DFT results

Formula & Space group & System & Functional & Volume per atom [Å^3/atom] & experiment \\
\hline
Li2PbI4 & C2/m & - & SCAN & 37.8 & - \\
aluminium monotelluride & Fm-3m & ε_[001] = +1.5%, uniaxial & MS-PBEl & 24.8 & - \\
CoCu2Pd2 & P3m1 & at 16 gigapascals & HISS & 13.3 & - \\
AgAu3Br3I & Cm & - & PET-OMat-S (machine-learned potential) & 39.1 & - \\
TiMoGeC3 & P3m1 & +0.8% biaxial strain parallel to (0001) & PET-MAD-S 1.6 (machine-learned potential) & 12.8 & - \\
VRuGe & P-6m2 & - & SCAN & 13.8 & - \\
SrGaB2S6 & R-3 & - & hybrid DFT (HSE06) & 21.5 & - \\
Ba2ZnSeO6 & Fm-3m & - & DFT (r2SCAN) & 12.7 & - \\
TaVS5 & P-1 & - & DFT (r2SCAN) & 19.7 & - \\
LiIrS2 & R-3m & - & PET-MAD-S 1.6 (machine-learned potential) & 15.9 & - \\
In2Al5P3As4 & R3m & - & DFT-PBEsol & 23.2 & - \\
Cd2HgS2Se & P1 & - & HSE06+D3(BJ) & 22.1 & - \\
TiFeCoSi & F-43m & -0.75% biaxial strain parallel to (001) & MACE-MPA-0 (machine-learned potential) & 11.4 & - \\
Y2CuZnAs2O2 & P-4m2 & +2.4% biaxial strain parallel to (110) & r2SCAN+D3(BJ) & 17.0 & - \\
Ag2CaCl4 & C2/m & - & MACE-MPA-0 (machine-learned potential) & 27.6 & - \\
Bi4Sb2Se3 & P-3m1 & - & DFT (LDA) & 28.7 & - \\
hexagonal InGaO3 & P6_3/mmc & at 3 gigapascals & hybrid DFT (HSE06) & 11.3 & InGaO3 (P63/mmc) at ambient pressure: volume = 11.42 Å³/atom (diffraction) \\
monoclinic aluminum orthoniobate & - & - & HISS & 11.5 & - \\
MgGa2SiN4 & I-42m & - & DFT (r2SCAN) & 11.0 & - \\
ScYO3 & P21/m & - & MACE-MPA-0 (machine-learned potential) & 14.9 & - \\
Zn2SSe & P63mc & - & DFT (r2SCAN) & 21.1 & - \\
WMo3Se8 & P-6m2 & ε_[11-20] = +0.75%, uniaxial & rVV10 & 21.4 & - \\
SrSnS2 & P21/m & - & DFT (r2SCAN) & 26.7 & - \\
AcOH & R-3m & - & DFT-PBEsol & 17.2 & - \\